Simulation summary

PbP (P-3m1) | DFT-PBE | average volume per atom: 30 Å^3/atom
PdAuCu2Sn4 (Pmm2), 2 + 2 superlattice | DFT-PBEsol | average volume per atom: 20 Å^3/atom
MgSn2Br6 (P-31m) | DFT (LDA) | average volume per atom: 29 Å^3/atom
BaSrPt2As2 (P-3m1), 3/3 SL | PET-OMAD-S (machine-learned potential) | average volume per atom: 24 Å^3/atom
PdPtSi2 (Pmn21), 2/2 SL | PET-MAD-S 1.6 (machine-learned potential) | average volume per atom: 15 Å^3/atom
WMoS4 (P-6m2) | SevenNet-0+D3(BJ) (machine-learned potential) | average volume per atom: 17 Å^3/atom
SrBaHf2O6 (P4/mmm) | DFT (LDA) | average volume per atom: 14 Å^3/atom
Ga2AlInN2As2 (P3m1), 1/1 SL | DFT-PBEsol | average volume per atom: 18 Å^3/atom
Ag2Li4BiSb (P4/mmm), 1/1 SL | DFT-PBEsol (remark: doubtful: the cells may differ in a second way, such as a distortion that only some of them made, so their differences needn't come from the stated change) | average volume per atom: 18 Å^3/atom
EuSrAgAuAs2 (P3m1), 1 + 1 superlattice | PET-OMat-S (machine-learned potential) | average volume per atom: 25 Å^3/atom
TiSnSi2Ge4 (P-42m), 1/1 SL | PET-MAD-S 1.6 (machine-learned potential) | average volume per atom: 24 Å^3/atom
ScInB2O6 (R32), 2/2 SL | MACE-MPA-0 (machine-learned potential) | average volume per atom: 11 Å^3/atom
Au (I4/mmm) | MACE-MPA-0 (machine-learned potential) | average volume per atom: 18 Å^3/atom [experiment: Au (Fm-3m): volume 16.96 Å³/atom (diffraction)]
HfTiSi2 (Cmmm) | PET-MAD-S 1.6 (machine-learned potential) | average volume per atom: 16 Å^3/atom
AgAu (P4/nmm), 2/2 SL | EAM (force field) | average volume per atom: 17 Å^3/atom
TiVSiGe (Pmmm), 2/2 SL | DFT-r2SCAN | average volume per atom: 14 Å^3/atom
HfNbO4 (P21) | DFT-PBE | average volume per atom: 11 Å^3/atom
IrNiCu2 (P3m1) | PET-OMat-S (machine-learned potential) | average volume per atom: 13 Å^3/atom
hcp Pt (P63/mmc) | CHGNet 0.3.0 (machine-learned potential) | average volume per atom: 16 Å^3/atom [experiment: Pt (Fm-3m): volume 15.08 Å³/atom (diffraction)]
hcp Pd | PET-OMAD-S (machine-learned potential) | average volume per atom: 15 Å^3/atom [experiment: Pd (Fm-3m): volume 14.71 Å³/atom (diffraction)]
InAlN2 (P3m1) | DFT-PBE | average volume per atom: 13 Å^3/atom
stannite-type Cu2MnSnS4 | DFT-PBE | average volume per atom: 21 Å^3/atom
NbWSe2Te2 (P3m1) | PBE+D3(BJ) | average volume per atom: 23 Å^3/atom
PtPdTe2SeS (Pm), 2 + 2 superlattice | PBE+D3(BJ) | average volume per atom: 21 Å^3/atom
BAlSbAs (Pc), 2 + 2 superlattice | DFT-PBEsol | average volume per atom: 20 Å^3/atom
In2GaSb3 (I-4m2) | PET-OMat-S (machine-learned potential) | average volume per atom: 34 Å^3/atom
Ba2TeSe (P4/mmm), 1/1 SL | DFT-PBEsol | average volume per atom: 39 Å^3/atom
ZrSnHf2O8 (Cmmm), 2/2 SL | SevenNet-l3i5 (machine-learned potential) | average volume per atom: 13 Å^3/atom
YTiC4 (Pmmm) | DFT-PBEsol | average volume per atom: 9 Å^3/atom
Mg3AsP (Cmme), 1/1 SL | DFT-PBEsol | average volume per atom: 22 Å^3/atom
InGaSb2 (P3m1), 1 + 1 superlattice | DFT-PBEsol | average volume per atom: 32 Å^3/atom
PbTiN2 (Ima2) | PET-OMat-S (machine-learned potential) | average volume per atom: 16 Å^3/atom